Simulation summary

PET-OMAD-S (machine-learned potential) run on M-YTaO4, uniaxially strained by +3% along [100] finished: cell volume per atom = 12 Å³ per atom [measured: unstrained YTaO4 (P2/c): volume = 12.25 Å³/atom (diffraction)]
MACE-MPA-0+D3(BJ) (machine-learned potential) run on Cs2Bi2O5 in P1, -1.5% uniaxial strain along [100] finished: cell volume per atom = 23 Å³ per atom
PET-OMat-S+D3(BJ) (machine-learned potential) run on TeSe2 in C2, -3% uniaxial strain along [010] (remark: doubtful: it relaxed to a cell whose proportions differ from the given one's by over 8%) finished: cell volume per atom = 27 Å³ per atom
r2SCAN meta-GGA run on V5Au in Cmmm finished: cell volume per atom = 14 Å³ per atom
SCAN0 run on InAl3AsSb3 in Pm finished: cell volume per atom = 28 Å³ per atom
mBEEF run on CsSiH2 in C2 finished: cell volume per atom = 29 Å³ per atom
HSE06 hybrid DFT run on TiTaWAl in P4mm finished: cell volume per atom = 16 Å³ per atom
PET-MAD-S 1.6 (machine-learned potential) run on In5P2AsSb2 in R3m finished: cell volume per atom = 30 Å³ per atom
AM05 run on CaMgO2 in P4/nmm finished: cell volume per atom = 13 Å³ per atom
HSE06 hybrid DFT run on SrAu2MgSn in I-4m2 finished: cell volume per atom = 24 Å³ per atom
DFT (PBEsol) run on L12 TiPd3, uniaxially strained by +3% along [111] finished: cell volume per atom = 15 Å³ per atom [measured: unstrained TiPd3 (Pm-3m): volume = 13.94 Å³/atom (diffraction)]
HSE12s run on Mg3SnS4 in P4/mmm finished: cell volume per atom = 20 Å³ per atom